Q: What does HSE06@PBE give for a nanosheet of GeSe (uniaxially strained by +1.6% along a shortest lattice vector)?
A: The calculated min. direct gap is 1.251 eV.

Task: estimate the HSE06@PBE result for Hg11Ga4P4Cl16 in C2/m.
Answer: calculated min. direct gap 3.148 eV

Q: What does GW (G0W0 from PBE) give for B3PSb2 in #156?
A: The calculated min. direct gap is 1.450 eV.

Q: What does HSE06 give for LuLiCs2Cl6 in #166?
A: The calculated min. direct gap is 6.810 eV.

Q: What does HSE06@PBE give for a nanosheet of BiSbSe3?
A: The calculated min. direct gap is 1.483 eV.

Task: estimate the PBEsol result for Sn3TeSSe4 in Cm.
Answer: calculated min. direct gap 0.646 eV

Task: estimate the HSE06@PBE result for HfPbO3 in #99.
Answer: calculated min. direct gap 3.693 eV
When HfPbO3 (perovskite, Pbam) is measured, the band gap is 3.4 eV (optical measurement).

Q: What does HSE06 give for Al2NP in P3m1 (+2% biaxial strain in the (0001) plane)?
A: The calculated min. direct gap is 0.401 eV.

Q: What does HSE06 give for Cd8SSe4Te3 in P3m1?
A: The calculated min. direct gap is 0.815 eV.

Q: What does r²SCAN+rVV10 give for Bi2GaLaO6 in #146?
A: The calculated min. direct gap is 2.964 eV.

Task: estimate the GFN1-xTB (tight binding) result for ordered Si0.5Ge0.5 in #156 (P = 2 GPa).
Answer: calculated min. direct gap 0.958 eV

Task: estimate the HSE06@PBE result for PbNb2O6 in R3.
Answer: calculated min. direct gap 4.603 eV

Q: What does HSE06 give for ZrMg2GeO6 in #146?
A: The calculated min. direct gap is 5.538 eV.

Task: estimate the r2SCAN result for ordered Hf0.25Zr0.25Ti0.5O2 in #115.
Answer: calculated min. direct gap 2.824 eV

Q: What does PW91 give for AlLaO3 in #156?
A: The calculated min. direct gap is 2.888 eV.
In the lab, AlLaO3 (perovskite, R-3c) shows a band gap of 5.6 eV.

Task: estimate the HSE06@PBE result for Ag2HCl in #166.
Answer: calculated min. direct gap 1.104 eV